compound  symmetry  system  experiment  functional  remark  highest zone-center phonon [cm⁻¹]
tetragonal RbMg4As3  No. 123  -  -  DFT (PBEsol)  without LO-TO splitting  308
tetragonal Pd2AuSn  No. 123  -  -  optB88-vdW  without LO-TO splitting  161
Sc2V3Cu  R-3m  -  -  PET-OMat-S (machine-learned potential)  without LO-TO splitting  247
Li2MgCdN2  R3m  -  -  PET-OMat-S (machine-learned potential)  without LO-TO splitting  520
Au2CuSn  Fm-3m  at 4 GPa  -  DFT (PBEsol)  without LO-TO splitting  140
TaNbMn  Imma  -  -  SevenNet-l3i5 (machine-learned potential)  without LO-TO splitting  286
Ba2CN2H2  P-3m1  -  -  rev-vdW-DF2  without LO-TO splitting  2039
tetragonal SnGe2SiSe8  No. 81  -  -  MACE-MPA-0 (machine-learned potential)  without LO-TO splitting  377
rhombohedral Ni3AgCu2Al2  No. 160  -  -  MACE-MPA-0 (machine-learned potential)  without LO-TO splitting  288
tetragonal Al5PtCo2  No. 139  -  -  optPBE-vdW  without LO-TO splitting  359
monoclinic Ca2USb2O10  No. 12  -  -  DFT (PBEsol)  without LO-TO splitting  857
cubic In2Sn  No. 225  -  -  vdW-DF-cx  doubtful: differences from other cells or methods may come from unequal k-meshes, smearings or other settings; without LO-TO splitting  112
FePt2Ni6  C2/m  -  -  MACE-MPA-0 (machine-learned potential)  without LO-TO splitting  243
trigonal ordered GaTe0.5Se0.5  No. 156  -  -  BEEF-vdW  without LO-TO splitting  275
orthorhombic Ti2Fe7  No. 69  -  -  EAM (force field)  without LO-TO splitting  447
ZnSb2O6  P-31m  -  -  DFT (PBEsol)  without LO-TO splitting  635
cubic ScAgLi2  No. 225  -  -  DFT (PBEsol)  without LO-TO splitting  368
cubic Cs2AgBiBr6  No. 225  (111)-plane biaxial strain: +3%  unstrained Cs2AgBiBr6 (Fm-3m): highest zone-centre phonon = 177.3 cm⁻¹ (single crystal, multi-wavelength Raman spectroscopy)  DFT (PBEsol)  without LO-TO splitting  167
rhombohedral Cd2InSbO6  No. 146  -  -  DFT (PBEsol)  without LO-TO splitting  681
monoclinic Li5AgS4  No. 12  -  -  SevenNet-l3i5 (machine-learned potential)  without LO-TO splitting  448
tetragonal Sc4IrCu3  No. 123  -  -  MACE-MPA-0 (machine-learned potential)  without LO-TO splitting  230
cubic Ca2NdRuO6  No. 225  -  -  DFT (PBEsol)  doubtful; without LO-TO splitting  737
tetragonal TaW4Ru4  No. 139  -  -  SevenNet-0 (machine-learned potential)  without LO-TO splitting  198
LiLaPt2Al2  P-3m1  -  -  PET-MAD-S 1.6 (machine-learned potential)  without LO-TO splitting  405